{"compound": "monoclinic CH₄", "space_group": "C2/c", "system": "at 2 GPa", "method": "HSE06+D3", "cell volume per atom [Å^3/atom]": 7.1}
{"compound": "trigonal HfSSe", "space_group": "P3m1", "system": "at 1.5 GPa", "method": "r²SCAN+D3(BJ)", "cell volume per atom [Å^3/atom]": 22.8}
{"compound": "cubic Mg₆Zn₂N", "space_group": "Fm3̄m", "method": "HISS", "cell volume per atom [Å^3/atom]": 17.7}
{"compound": "tetragonal MnZn₃Te₄", "space_group": "P4̄2m", "system": "-0.8% biaxial strain in the (110) plane", "method": "PBEsol", "cell volume per atom [Å^3/atom]": 28.0}
{"compound": "Li3Bi", "space_group": "Immm", "method": "PBEsol", "cell volume per atom [Å^3/atom]": 18.3}
{"compound": "rhombohedral Cd₄HgSTe₄", "space_group": "R3m", "method": "PBEsol", "cell volume per atom [Å^3/atom]": 32.2}
{"compound": "orthorhombic K₂AgSb", "space_group": "Cmcm", "system": "-0.75% uniaxial strain along [100]", "method": "HSE06", "cell volume per atom [Å^3/atom]": 34.8, "lab value": "unstrained K2AgSb (C2221): volume 33.97 Å³/atom (diffraction)"}
{"compound": "tetragonal Au₄GeBi₂S", "space_group": "I4/mmm", "method": "r2SCAN", "cell volume per atom [Å^3/atom]": 21.6}
{"compound": "orthorhombic Sb₂S₅", "space_group": "Fdd2", "method": "BLYP", "cell volume per atom [Å^3/atom]": 41.3}
{"compound": "trigonal Pd₃CuAg₂", "space_group": "P3̄m1", "method": "HISS", "cell volume per atom [Å^3/atom]": 15.5}
{"compound": "rhombohedral Ag₃TaS₃Se", "space_group": "R3m", "method": "PBEsol", "cell volume per atom [Å^3/atom]": 26.9}
{"compound": "trigonal In₆N₅As", "space_group": "P31m", "method": "r²SCAN+D3(BJ)", "cell volume per atom [Å^3/atom]": 17.1}
{"compound": "chalcopyrite MgSnAs₂", "method": "vdW-DF3-opt2", "cell volume per atom [Å^3/atom]": 28.1}
{"compound": "rhombohedral BiAlO₃", "system": "+0.8% biaxial strain in the (11-20) plane", "method": "MACE-MPA-0+D3(BJ) (machine-learned potential)", "cell volume per atom [Å^3/atom]": 11.4}
{"compound": "BaSrZnSi", "space_group": "R3m", "method": "LDA", "cell volume per atom [Å^3/atom]": 31.3}
{"compound": "SrCdBiF", "space_group": "P4/nmm", "method": "PET-OMat-S (machine-learned potential)", "cell volume per atom [Å^3/atom]": 25.6}